compound & space group & case & theory & remark & result & measured \\
\hline
Ta-Ga-Sn compound Ta$_5$GaSn$_2$ & I4/mcm & - & DFT (PBEsol) & - & heat of formation -0.15 eV atom⁻¹ & - \\
SrTa4O11 & P6322 & - & DFT (r2SCAN) & - & calculated energy band gap 4.05 eV & - \\
Cu$_2$GeO$_3$ & Cc & Cr substitutional on Ge & r2SCAN, against HSE06's band edges & - & donor ionization energy ΔE$_D$ from the conduction band edge 1.20 eV; trap depth of the deepest defect level, relative to the nearest band edge 0.35 eV; defect PL peak position 0.63 eV; classical carrier capture barrier ΔE$_b$ 0.47 eV & - \\
pyrite-type SiAs2 & Pa-3 & - & DFT (r2SCAN) & - & heat of formation 0.03 eV atom⁻¹ & SiAs2 (Pbam): formation enthalpy = -11.1 kJ/mol (298 K, direct synthesis drop calorimetry) \\
zirconium titanium nitride ZrTi$_3$N$_4$ & R-3m & (01-18) surface & DFT (r2SCAN) & - & specific surface energy 1.44 J/m2 & - \\
Y5Zr3N8 & R-3m & interstitial O & DFT (r2SCAN) & - & binding energy of a single interstitial O atom 1.97 eV; relaxation volume of one O interstitial 13.0 Å^3; difference in total cell magnetic moment (with minus without one interstitial O atom) 0.00 μB & - \\
copper zinc gallium sulfide CuZn$_2$GaS$_4$ & I-42m & - & derived from a search for surface states (r2SCAN) & may differ on a face or cut of like energy & semi-local surface gap normalised to the bulk value, E$_g$,surf/E$_g$,bulk 100 % & - \\
Ba-Ca-Sn compound BaCaSn$_2$ & Pmmn & - & DFT (r2SCAN) & - & bulk modulus B$_0$ 33 GPa & - \\
cobalt aluminum silicide Co$_4$Al$_5$Si & P3m1 & - & DFT (r2SCAN) & the magnetic order is undecided & net magnetic moment μ 0.11 Bohr magnetons per atom & - \\
hafnium tantalum boride HfTaB$_3$ & Cmcm & (101) surface & DFT (r2SCAN) & - & electron work function 4.09 eV & - \\
NpNi4Pt & F-43m & (111) surface & DFT (r2SCAN) & on the Np side of (111), O next to Np, H to Ni & H$_2$O dissociated-state energy with the fragments next to each other (r2SCAN meta-GGA) -1.76 eV & - \\
Y-Cu-Al compound Y$_2$Cu$_{16}$Al & R3m & - & DFT (r2SCAN) & - & shear modulus 44 GPa; E-modulus 118 GPa & - \\
defect chalcopyrite MnGa$_2$S$_4$ & - & gap: HSE06, wavelength: 589, thickness: 500 & r2SCAN with independent particles and HSE06's gap, at 589 nm & - & refractive index n at 589 nm (below the direct band gap) 2.38; double refraction at 589 nm (if that is longer than the direct-gap wavelength) 0.022 & - \\
FeGa7Al24N32 & Cm & (110) surface & DFT (r2SCAN) & - & specific surface energy 2.32 J/m2 & - \\
Sr7MgW16O48 & C2/m & - & r2SCAN+U & - & net magnetic moment μ 0.00 Bohr magnetons per atom & - \\
Cd2Ge2As3P & C2 & - & hybrid DFT (HSE06) & - & calculated E$_g$^dir 0.73 eV; density 5.29 g/cm^3; energy above the convex hull of competing phases 3 meV atom⁻¹ & - \\